Simulation summary

[r2SCAN+U] FeMgNd2O6 (P2_1/c, monoclinic): atomic volume = 11.8 Å^3/atom
[r2SCAN] La3HfN4 (Cmmm): atomic volume = 16.4 Å^3/atom
[r2SCAN] InNZr3 (Cmcm, orthorhombic): atomic volume = 18.5 Å^3/atom
[r2SCAN] Cr2LiO8Y (I-4m2, tetragonal): atomic volume = 12.7 Å^3/atom
[r2SCAN+rVV10] LiRb2S4Sb (Fddd, orthorhombic): atomic volume = 29.4 Å^3/atom
[r2SCAN] Nb5Ga3 (I4/mcm): atomic volume = 16.8 Å^3/atom; vs experiment: volume 16.78 Å³/atom (diffraction)
[r2SCAN] B2BaNaO6Y (R-3, rhombohedral): atomic volume = 13.5 Å^3/atom
[r2SCAN+U] BiMoO4 (Pnc2, orthorhombic): atomic volume = 13.1 Å^3/atom
[r2SCAN+U] As2Co8O16Te (P2_1/c, monoclinic): atomic volume = 11.3 Å^3/atom; vs experiment: As2Co8O16Te (Cmce): volume 11.23 Å³/atom (diffraction)
[r2SCAN] CaH12Sr6 (R-3, rhombohedral): atomic volume = 18.0 Å^3/atom
[r2SCAN+U+rVV10] Ag3MoBr6Cl2 (C2/m): atomic volume = 26.0 Å^3/atom
[r2SCAN] Sc6Pd5 (Cmmm): atomic volume = 19.1 Å^3/atom
[r2SCAN] Fr(H2SeO3)(HSeO3) (P1): atomic volume = 14.9 Å^3/atom
[r2SCAN+rVV10] C22H42Cl4N4Pd (C2/m): atomic volume = 9.2 Å^3/atom
[r2SCAN] BiLaO3 (Pnma, orthorhombic): atomic volume = 17.2 Å^3/atom
[r2SCAN+rVV10] CeAg2Cl8 (C2/c): atomic volume = 26.9 Å^3/atom
[r2SCAN] MgPt4Cu3 (Pmma): atomic volume = 13.9 Å^3/atom
[r2SCAN] Ga3Ni4SnY2 (P-4m2, tetragonal): atomic volume = 16.7 Å^3/atom
[r2SCAN] Ni3Zn (Cmmm, orthorhombic): atomic volume = 11.0 Å^3/atom
[r2SCAN] FeIrPuU (F-43m, cubic): atomic volume = 17.3 Å^3/atom
[r2SCAN] AlBaCuP2 (Cmme, orthorhombic): atomic volume = 22.4 Å^3/atom
[r2SCAN+U] F7Mn2Rb3 (I4/mmm, tetragonal): atomic volume = 16.7 Å^3/atom
[r2SCAN+rVV10] CsInNpSe3 (P21/m): atomic volume = 34.2 Å^3/atom
[r2SCAN] C31Zr32 (Pm-3m, cubic): atomic volume = 13.3 Å^3/atom
[r2SCAN] Nb2FeCoIr2Zn2 (P-4m2): atomic volume = 14.3 Å^3/atom
[r2SCAN] CoSc4Zr (P4/mmm, tetragonal): atomic volume = 21.8 Å^3/atom
[r2SCAN+rVV10] AgAs2Cl3Hg3 (C2/c, monoclinic): atomic volume = 25.6 Å^3/atom; vs experiment: volume 25.30 Å³/atom (diffraction)
[r2SCAN+rVV10] C16H22CdN4O8 (P-1, triclinic): atomic volume = 9.1 Å^3/atom
[r2SCAN] AuCu5La6 (Immm, orthorhombic): atomic volume = 24.8 Å^3/atom
[r2SCAN] Au2Ba5Ge2 (Cmce, orthorhombic): atomic volume = 35.7 Å^3/atom
[r2SCAN+U+rVV10] Cl4CsMnNa (P2_1/m, monoclinic): atomic volume = 29.3 Å^3/atom
[r2SCAN+rVV10] BrCeCl4Li (C2/m, monoclinic): atomic volume = 26.7 Å^3/atom